Computed values

* Gd<sub>2</sub>Rh<sub>3</sub>Al (space group R-3m, No. 166), under 7.5 GPa: PBEsol lattice constant a 5.485 angstrom, cell parameter along the c axis 11.52 angstrom, volumetric mass density 10.79 g/cm^3, ⟨d<sub>NN</sub>⟩ 2.606 angstrom, minimum first-shell coordination distance d<sub>min</sub> of Rh 2.488 angstrom, longest center-to-vertex distance in the Rh coordination polyhedron 3.116 angstrom
* Fe<sub>3</sub>GaN (space group Cmcm, No. 63): r²SCAN lattice constant a 2.814 angstrom, b-axis lattice constant 10.04 angstrom, cell parameter along the c axis 7.684 angstrom, volumetric mass density 7.688 g/cm^3, ⟨d<sub>NN</sub>⟩ 2.043 angstrom, minimum first-shell coordination distance d<sub>min</sub> of Ga 2.466 angstrom
* C7H9NO2S (space group P1), at 3 GPa: HSE06+D3 lattice constant a 4.772 angstrom, b-axis lattice constant 7.938 angstrom, cell parameter along the c axis 9.421 angstrom, volumetric mass density 1.710 g/cm^3, ⟨d<sub>NN</sub>⟩ 1.155 angstrom, minimum first-shell coordination distance d<sub>min</sub> of O 1.426 angstrom; vs expt.: C7H9NO2S (P1): a = 5.156, b = 8.325, c = 9.858 Å (single crystal, 295 K, single-crystal X-ray diffraction, on the paper's own axes)
* LaAgSbF (space group P4/nmm, No. 129), ε_[001] = -2%, uniaxial: r²SCAN lattice constant a 4.326 angstrom, cell parameter along the c axis 9.090 angstrom, volumetric mass density 7.565 g/cm^3, ⟨d<sub>NN</sub>⟩ 2.735 angstrom, minimum first-shell coordination distance d<sub>min</sub> of Ag 2.850 angstrom, longest center-to-vertex distance in the Ag coordination polyhedron 3.059 angstrom
* Pt<sub>3</sub>Ni<sub>2</sub>CuAl<sub>6</sub> (space group Cmmm, No. 65), -1.5% (001) biaxial strain: r²SCAN lattice constant a 5.698 angstrom, b-axis lattice constant 17.21 angstrom, cell parameter along the c axis 3.263 angstrom, volumetric mass density 9.632 g/cm^3, ⟨d<sub>NN</sub>⟩ 2.583 angstrom, minimum first-shell coordination distance d<sub>min</sub> of Ni 2.563 angstrom
* ScNiNS (space group P4/mmm, No. 123): r²SCAN lattice constant a 3.196 angstrom, cell parameter along the c axis 5.056 angstrom, volumetric mass density 4.813 g/cm^3, ⟨d<sub>NN</sub>⟩ 2.260 angstrom
* MgTi<sub>2</sub>O<sub>4</sub> (space group Fd-3m, No. 227), ε_[111] = +2.4%, uniaxial: r²SCAN lattice constant a 8.486 angstrom, volumetric mass density 4.004 g/cm^3, ⟨d<sub>NN</sub>⟩ 1.985 angstrom, minimum first-shell coordination distance d<sub>min</sub> of Ti 2.051 angstrom, longest center-to-vertex distance in the Ti coordination polyhedron 2.056 angstrom, mean ε<sub>trans</sub> -0.800 %; vs expt.: unstrained MgTi2O4 (spinel, Fd-3m): a = 8.474 Å (powder), density = 4.05 g/cm³ (pycnometry)
* InGaTe<sub>2</sub> (space group I222, No. 23): r²SCAN lattice constant a 6.990 angstrom, b-axis lattice constant 8.372 angstrom, cell parameter along the c axis 8.483 angstrom, volumetric mass density 5.884 g/cm^3, ⟨d<sub>NN</sub>⟩ 2.885 angstrom, minimum first-shell coordination distance d<sub>min</sub> of Ga 2.659 angstrom
* Ru<sub>4</sub>CoNi<sub>3</sub> (space group Imm2, No. 44), under 5 GPa: PBEsol lattice constant a 2.601 angstrom, b-axis lattice constant 16.12 angstrom, cell parameter along the c axis 4.503 angstrom, volumetric mass density 11.24 g/cm^3, ⟨d<sub>NN</sub>⟩ 2.502 angstrom, minimum first-shell coordination distance d<sub>min</sub> of Ru 2.492 angstrom
* SrCaMgPAs (space group Cmc2<sub>1</sub>, No. 36), +1.2% (100) biaxial strain: HSE06 lattice constant a 4.282 angstrom, b-axis lattice constant 16.82 angstrom, cell parameter along the c axis 7.342 angstrom, volumetric mass density 3.240 g/cm^3, ⟨d<sub>NN</sub>⟩ 2.768 angstrom, minimum first-shell coordination distance d<sub>min</sub> of Mg 2.554 angstrom
* indium bismuthide (space group P4/nmm, No. 129), +2.4% (110) biaxial strain: r²SCAN lattice constant a 4.884 angstrom, cell parameter along the c axis 5.437 angstrom, volumetric mass density 8.298 g/cm^3, ⟨d<sub>NN</sub>⟩ 3.093 angstrom, minimum first-shell coordination distance d<sub>min</sub> of Bi 3.093 angstrom, longest center-to-vertex distance in the Bi coordination polyhedron 3.093 angstrom; vs expt.: unstrained InBi (P4/nmm): a = 5.015, c = 4.781 Å
* CrNiF<sub>6</sub> (space group R-3, No. 148), -3% (0001) biaxial strain: HSE06 lattice constant a 4.920 angstrom, cell parameter along the c axis 13.43 angstrom, volumetric mass density 3.977 g/cm^3, ⟨d<sub>NN</sub>⟩ 1.839 angstrom, minimum first-shell coordination distance d<sub>min</sub> of F 1.816 angstrom, longest center-to-vertex distance in the F coordination polyhedron 2.001 angstrom
* Mn<sub>3</sub>Pd<sub>4</sub>In (space group I4/mmm, No. 139), under 4 GPa: PBEsol (remark: not the ground state) lattice constant a 4.064 angstrom, cell parameter along the c axis 14.15 angstrom, volumetric mass density 10.02 g/cm^3, ⟨d<sub>NN</sub>⟩ 2.667 angstrom, minimum first-shell coordination distance d<sub>min</sub> of In 2.739 angstrom, longest center-to-vertex distance in the In coordination polyhedron 2.874 angstrom
* La<sub>4</sub>IrRh<sub>3</sub>Au<sub>2</sub> (space group Cm, No. 8), ε_[100] = +2.25%, uniaxial: r²SCAN lattice constant a 8.187 angstrom, b-axis lattice constant 7.810 angstrom, cell parameter along the c axis 7.601 angstrom, volumetric mass density 10.30 g/cm^3, ⟨d<sub>NN</sub>⟩ 2.790 angstrom, minimum first-shell coordination distance d<sub>min</sub> of La 2.896 angstrom
* delafossite YCuO2 (space group R-3m), -1.2% biaxial strain in the (10-10) plane: HSE06 lattice constant a 3.537 angstrom, cell parameter along the c axis 16.91 angstrom, volumetric mass density 5.071 g/cm^3, ⟨d<sub>NN</sub>⟩ 1.923 angstrom, minimum first-shell coordination distance d<sub>min</sub> of O 1.810 angstrom, longest center-to-vertex distance in the O coordination polyhedron 1.810 angstrom; vs expt.: unstrained YCuO2 (delafossite, R-3m): a = 3.533, c = 17.136 Å
* Nb3Mn5Co3Zn (space group P3m1), -0.75% uniaxial strain along [0001]: PBEsol lattice constant a 4.710 angstrom, cell parameter along the c axis 7.620 angstrom, volumetric mass density 9.026 g/cm^3, ⟨d<sub>NN</sub>⟩ 2.437 angstrom, minimum first-shell coordination distance d<sub>min</sub> of Zn 2.689 angstrom, longest center-to-vertex distance in the Zn coordination polyhedron 2.867 angstrom